Simulation summary

According to DFT-PBEsol, Mn1 Ni1 Sn1 (F4̄3m) has a ΔH_f of -0.1 eV atom⁻¹.
According to DFT-PBEsol, BaCaHgP2 (P1) (P1 order with 50% unlike pairs) has a cell volume per atom of 26 Å^3/atom.
According to WC, Co3 Ru1 W2 (R3̄m) has a magnetization M of 0.4 μ_B/atom.
According to N12, coesite (SiO2) (C2/c) (+1.6% biaxial strain in the (010) plane) has an electron effective mass of 0.51 m_0. As measured, SiO2 (amorphous) has an electron mass of 0.5 m_e (film, tunnelling effective mass, thermally grown thin oxide, Fowler-Nordheim tunnelling).
According to DFT-HSE06, Cl4 Cs1 H2 K1 (I422) has a ΔH_f of -1.3 eV atom⁻¹.
According to r²SCAN+rVV10+SOC, C-type Lu₂Si₂O₇ (+3.38% shear strain between [001] and [010]) has a theoretical band gap E_g of 5.1 eV. Measurements on unstrained Lu2Si2O7 (C2/m) find an optical gap of 7.15 eV (10 K, exciton peak in synchrotron VUV luminescence excitation).
At the DFT-r2SCAN level, Mn1 Si6 (Cmcm) shows a ΔH_f of 0.4 eV atom⁻¹.
According to DFT-PBEsol, In1 Pd3 (Pm3̄m) (+1.2% biaxial strain in the (110) plane) has an electronic DOS in a window of about ±0.2 eV centered on the Fermi energy of 0.833 states/eV per atom, a Fermi-surface average of v_F of 3.488 10⁵ m/s, an elastic strain energy of 3.132 meV atom⁻¹ and an avg. in-plane stress (+ = tension) of 2.873 GPa.